DFT results

lanthanum nickel palladium nitride (La4NiPdN4) (space group Cmmm, #65), +2.4% (001) biaxial strain
functional: PET-OMat-S (machine-learned potential)
volume: 18.1 Å³ per atom

NbSBr2 (space group C2, #5)
functional: MACE-MPA-0+D3(BJ) (machine-learned potential)
volume: 25.7 Å³ per atom

intermetallic Cu4AgSn (space group C2, #5)
functional: DFT (r2SCAN)
volume: 14.2 Å³ per atom

intermetallic Pd3Ga (space group Pm-3m, #221)
functional: LAK
volume: 15.8 Å³ per atom

tetragonal AuCsBr3 perovskite, -2.4% (001) biaxial strain
functional: revTPSS
volume: 33.6 Å³ per atom

Li2CdSiS2Se2 (space group C2)
functional: hybrid DFT (HSE06)
volume: 22.1 Å³ per atom

chromium mercury oxide (CrHgO2) (space group R-3m, #166)
functional: DFT (r2SCAN)
volume: 13.3 Å³ per atom

CdAuAgSiSe4 (space group I-4, #82)
functional: optB88-vdW
volume: 26.8 Å³ per atom

cesium silver sulfide (CsAgS3) (space group C2/c, #15), +1% (001) biaxial strain
functional: hybrid DFT (HSE06)
volume: 31.2 Å³ per atom

barium iridium aluminum oxide (BaIrAlO6) (space group P-31m, #162)
functional: N12
volume: 14.1 Å³ per atom

NaCl-type GaN
functional: DFT (r2SCAN)
volume: 9.4 Å³ per atom
measured: GaN (P63mc): volume 11.52 Å³/atom (diffraction)

tantalum palladium sulfide (Ta2PdS6) (space group C2/m, #12), +1% (100) biaxial strain
functional: HSE06+D3(BJ)
volume: 18.4 Å³ per atom
measured: unstrained Ta2PdS6 (C2/m): volume 19.25 Å³/atom (diffraction)

Rh5InAl4 (space group P4/mmm)
functional: PET-OMat-S (machine-learned potential)
volume: 14.2 Å³ per atom

SrMgPt4Sn2 (space group R-3m), +1.5% uniaxial strain along [0001]
functional: DFT (r2SCAN)
volume: 20.4 Å³ per atom

intermetallic MnGa2Al6 (space group P-6, #174)
functional: PET-OMat-S (machine-learned potential)
volume: 16.2 Å³ per atom

intermetallic Pt4Ag3Sn (space group I4/mmm, #139), +2.4% (110) biaxial strain
functional: DFT (r2SCAN)
volume: 16.9 Å³ per atom

rutile RuO2
functional: DFT (r2SCAN)
volume: 10.4 Å³ per atom
measured: volume 10.46 Å³/atom (diffraction)

yttrium silver silicide (YAgSi) (space group P6_3/mmc, #194)
functional: DFT (r2SCAN)
volume: 20.7 Å³ per atom

intermetallic CrGa2 (space group P6/mmm, #191)
functional: DFT (LDA)
remark: doubtful: it relaxed to a cell whose proportions differ from the given one's by over 8%
volume: 13.2 Å³ per atom

intermetallic CaIrAu (space group Imma, #74)
functional: PET-OMat-S (machine-learned potential)
volume: 19.6 Å³ per atom

Ti3SiO (space group Cmcm, #63)
functional: HISS
volume: 12.7 Å³ per atom

magnesium zirconium carbide (MgZr3C) (space group Pm-3m, #221)
functional: DFT (r2SCAN)
volume: 19.4 Å³ per atom

Pt2In3 (space group P-3m1)
functional: vdW-DF-cx
volume: 20.4 Å³ per atom

Fe4CuAl5 (space group P4/mmm)
functional: EAM (force field)
volume: 13.6 Å³ per atom

intermetallic IrCoRhAl4 (space group Amm2, #38), -1% (001) biaxial strain
functional: BEEF-vdW
volume: 14.3 Å³ per atom

Pb4SrSe4S (space group Immm, #71), -2% (100) biaxial strain
functional: DFT-PBEsol
volume: 27.5 Å³ per atom

kesterite SnZnCu2Se4 (space group I-4, #82), +2.25% (110) biaxial strain
functional: DFT (r2SCAN)
volume: 23.8 Å³ per atom
measured: unstrained SnZnCu2Se4 (I-42m): volume 22.93 Å³/atom (diffraction)

barium titanium oxide (BaTi2O5) (space group Pnma, #62), +0.75% (100) biaxial strain
functional: DFT-PBEsol
volume: 13.6 Å³ per atom
measured: unstrained BaTi2O5 (C2): volume 12.70 Å³/atom (293 K, diffraction)

AlB2-type HfB2, +1% uniaxial deformation along [0001]
functional: CHGNet 0.3.0 (machine-learned potential)
volume: 10.0 Å³ per atom
measured: unstrained HfB2 (P6/mmm): volume 9.90 Å³/atom (diffraction)

intermetallic Ba3Zn2Sn4 (space group C2/m, #12)
functional: SevenNet-l3i5 (machine-learned potential)
volume: 33.6 Å³ per atom

C7H5NS5 (space group P-1), -1.5% uniaxial strain along [100]
functional: r2SCAN+D3(BJ)
volume: 13.6 Å³ per atom

strontium ruthenium oxide (SrRuO3) (space group I4/mcm, #140)
functional: SevenNet-l3i5 (machine-learned potential)
volume: 12.6 Å³ per atom
measured: SrRuO3 (Pnma): volume 12.08 Å³/atom (diffraction)